Simulation summary

Bi2O2BrI in P4mm, sheet, 2 layers
functional: LDA
remark: doubtful
ionization potential: 6.50 eV

TbH₂O₂Cl in P2₁/m
functional: MACE-MPA-0 (machine-learned potential)
remark: not the ground state
average volume per atom: 12.3 Å3/atom
experimental value: volume = 11.88 Å³/atom (140 K, diffraction)

fluorite-type Sn₂Pt, Cu(Pt) defect, 25% Cu-doped
functional: LDA+SOC
remark: doubtful
near-Fermi-level density of states (DOS, window half-width ≈ 0.4 eV): 0.414 states/eV per atom

VTa₅CN₅ in P3m1, neutral Va(V) defect, 48-atom simulation cell, with respect to the elemental phases
functional: PET-OMat-S (machine-learned potential)
formation enthalpy: 3.16 eV

SnGaBa₂As in P2₁/m, (010) slab, thickness t = 6.9 Å
functional: HSE
computed Eg^dir: 0.222 eV

iron in Fm3̄m, (001) slab, thickness t = 6.8 Å
functional: vdW-DF-C09
remark: doubtful
total magnetic moment per atom: 2.50 μ_B/atom

FePtO₂ in R3̄m, (112̄0) slab, thickness t = 5.6 Å
functional: r²SCAN
total magnetic moment per atom: 1.23 μ_B/atom

W₃NbS₆Te₂ in Cm, neutral v(S) defect (site 2 of 6), 24-atom host supercell
functional: r²SCAN
near-Fermi-level density of states (DOS, window half-width ≈ 0.4 eV): 0.316 states/eV per atom

IrLaSiP in P4/nmm, Cu(Ir) defect, substitution level 1/8
functional: r²SCAN
a-axis lattice constant: 4.160 Å
lattice parameter c: 9.269 Å
mean distance between the dopant and its 4 nearest neighbours: 2.368 Å
relative change in mean atomic volume: 0.121 %

Zr₄HfCN₄ in Imm2, (010) slab, thickness t = 4.6 Å
functional: PET-OMAD-S (machine-learned potential)
surface energy: 1.52 J/m^2

Ag₂RhSr₄, (110)-oriented film, film thickness ~13 Å, plane indexed on the ordered lattice, Ca replacing the outermost Sr atoms
functional: r²SCAN
computed band gap: 0.00 eV

antiferroelectric sodium cyanide, (001) slab, thickness t = 14.6 Å
functional: MS1
remark: doubtful: it includes the strain energy of another functional's geometry
surface energy: 0.47 J/m^2